Calculated properties

compound, symmetry, case, functional, remark, result, measured
CaRh3Si2 (0 1 0), Imma, -, DFT (r2SCAN), -, γ_surf 1.83 J/m^2, -
CoRu3, P-6m2, -, DFT (r2SCAN), -, G-modulus 163 GPa; modulus of elasticity 411 GPa, -
rhodonite (MnSiO3), -, (1 -1 1) face, r2SCAN+U, -, γ_surf 0.83 J/m^2, -
MnPt4Zn3, I4/mmm, -, DFT (r2SCAN), -, compression modulus 190 GPa, -
MoGa31Sb24As8, Cm, -, r2SCAN+rVV10, -, compression modulus 59 GPa, -
Pr3ErO6, Ia-3, -, hybrid DFT (HSE06), 4f levels left out, calculated smallest direct gap 4.72 eV, -
NASICON-type PbTi4(PO4)6, -, -, r2SCAN+rVV10, -, magnetization M 0.00 Bohr magnetons per atom, -
NaSrP, P-62m, -, r2SCAN+rVV10, -, Eb (hydrogenic acceptor) 45.2 meV; acceptor Bohr radius 10.0 Å; ionisation energy of a hydrogen-like donor 26.7 meV; donor Bohr radius 17.1 Å; static dielectric constant for point-charge screening 15.3, -
BaAl4Se7, Pmn2_1, -, DFT (r2SCAN), -, volume 26.7 A^3/atom, "BaAl4Se7 (Pc): volume 25.32 Å³/atom (93 K, diffraction)"
Hg8Bi, I4/mmm, -, DFT (r2SCAN), -, magnetization M 0.00 Bohr magnetons per atom, -
Ag3BiTe4, I-42m, -, r2SCAN+rVV10, -, G-modulus 8 GPa; modulus of elasticity 23 GPa, -
Hg5Te4S, R3m, -, r2SCAN+rVV10, -, magnetization M 0.00 Bohr magnetons per atom, -
ZrNiAl, P-62m, -, DFT (r2SCAN), -, current spin polarisation (positive for majority spin) 0.00 %; ħω_p (minimum over directions) 1.13 eV; largest principal plasma frequency 4.66 eV; ρλ 24.6 10⁻¹⁶ Ω m²; resistivity–mean free path product along the most favorable axis 9.4 10⁻¹⁶ Ω m²; product of bulk resistivity and mean free path along the least favourable axis 128.2 10⁻¹⁶ Ω m², -
BaUSi2O8, Cmcm, -, r2SCAN+rVV10, -, volume 14.7 A^3/atom, -
LiLaSe2, P21/c, -, DFT (r2SCAN), -, calculated VBM–CBM gap 1.86 eV, -
MgHg2Cd2Te5, I-4m2, interstitial Na, a hydrogen-like model (on r2SCAN+rVV10's band mass), a hydrogen-like estimate, defect donor level below the conduction band edge 0.01 eV; depth of the deepest CTL from the closest band edge 0.01 eV, -